Simulation summary

According to r²SCAN, rhombohedral Rb$_{2}$K$_{2}$ZnP$_{2}$ in R$\bar{3}$m, #166 (+2.4% uniaxial strain along [1-100]) has a volume of 36.7 Å³/atom. According to HSE06, Bi2SbAsS6Se2 in P1 has a volume of 31.1 Å³/atom. At the r²SCAN level, trigonal In$_{3}$Al$_{3}$P$_{5}$Sb in P3m1, #156 (+3% biaxial strain in the (10-10) plane) shows a volume of 25.3 Å³/atom. According to HSE06+D3, trigonal ordered Al$_{0.5}$In$_{0.5}$SiO$_{3}$ in P312, #149 has a volume of 13.0 Å³/atom. According to r²SCAN, AmI3 in P63/m has a volume of 39.7 Å³/atom. At the PBEsol level, orthorhombic Mg$_{3}$GaSn$_{4}$ in Pmmm, #47 shows a volume of 22.9 Å³/atom. At the PET-OMAD-S (machine-learned potential) level, PbSnTe2 in P4/mmm shows a volume of 32.3 Å³/atom. According to MACE-MPA-0 (machine-learned potential), orthorhombic LaNiO$_{3}$ in Imma, #74 has a volume of 11.9 Å³/atom. When LaNiO3 (R-3c) is measured, the volume is 11.25 Å³/atom (diffraction). According to r²SCAN, tetragonal Sr$_{2}$Zn$_{3}$Ga$_{4}$Si in P$\bar{4}$m2, #115 has a volume of 20.1 Å³/atom. At the PBEsol level, orthorhombic Ru$_{3}$Zn in Imm2, #44 shows a volume of 13.4 Å³/atom. According to MACE-MPA-0 (machine-learned potential), tetragonal Ru$_{4}$FeAl$_{3}$ in P4/mmm, #123 has a volume of 13.5 Å³/atom. At the r²SCAN level, orthorhombic Fe$_{3}$PtPdNi$_{7}$ in Pmmm, #47 shows a volume of 11.8 Å³/atom.